Computed values

Formula; Space group; Case; Method; Remark; Result; lab value
ZnPtRhTa; I4̄m2; -; PET-OMat-S (machine-learned potential); -; ΔE_f -0.60 eV/atom; -
CrSe; Cmcm; -; LDA; -; "density of electronic states g(E) within roughly 0.4 eV on either side of the Fermi level 0.572 states/eV per atom; spin polarization P close to the Fermi level 49.13 %; largest local spin magnetic moment μ_spin 3.676 μ_B"; "CrSe (phase not stated): ordered moment 2.9 μB (for Cr, in the basal plane, only the component perpendicular to c; non-collinear umbrella structure, total moment is larger, neutron diffraction)"
In₃Co; P4₂/mnm; -; r2SCAN; -; V/N 20.5 Å³ per atom; volume 20.70 Å³/atom (diffraction)
Fe₂Si; P3̄m1; no spin; LDA; -; V/N 10.0 Å³ per atom; -
VPtHfS₆; P3̄1c; -; PET-OMat-S (machine-learned potential); doubtful: it includes the strain energy of another functional's geometry; ΔE_f -0.83 eV/atom; -
GaPd₈Ru₂; C2/m; -; PET-OMat-S (machine-learned potential); -; V/N 14.9 Å³ per atom; -
NiAg6; I4/mmm; -; HSE06; doubtful: the cells may differ in a second way, such as a distortion that only some of them made, so their differences needn't come from the stated change; ΔE_f 0.11 eV/atom; -
CuBa₄; Fdd2; -; r2SCAN; -; computed band-gap energy 0.00 eV; -
W₂Ti₃; R3̄m; -; SOGGA11; -; ΔE_f -0.01 eV/atom; -
Tl2BiO5; C2/c; -; MACE-MPA-0 (machine-learned potential); -; "G_VRH 25.33 GPa; E_Hill 70.40 GPa; Hill-averaged Poisson ratio 0.390; longitudinal wave velocity of the polycrystalline aggregate 3.902 km s⁻¹; polycrystalline transverse sound velocity 1.660 km s⁻¹; Debye temperature (elastic) 222.8 K"; -
In₂RbCsBr₄; C2; C2 order with 100% unlike pairs; r2SCAN; -; V/N 40.6 Å³ per atom; -
GaIn₃P₃Sb; Cm; -1.5% uniaxial strain along [010]; r2SCAN; -; V/N 26.2 Å³ per atom; -
ZrCo6P4; P-6m2; +2.4% biaxial strain in the (10-10) plane; PBEsol+DMFT; -; "long-time d-shell moment in the paramagnet (maximum over sites) 0.201 μ_B; largest instantaneous d-shell magnetic moment 1.393 μ_B; quasiparticle mass renormalization 1.405"; -
Pb₂SnSTe₂; Imm2; -; PBEsol; -; ΔE_f -0.37 eV/atom; -
CuZnGa2; Cmcm; -3% biaxial strain in the (010) plane; optB88-vdW; -; computed band-gap energy 0.00 eV; -
V₃CuO₈; C2/m; +1% biaxial strain in the (010) plane; LDA; -; "density of electronic states g(E) within roughly 0.4 eV on either side of the Fermi level 0.544 states/eV per atom; largest local spin magnetic moment μ_spin 0.000 μ_B"; -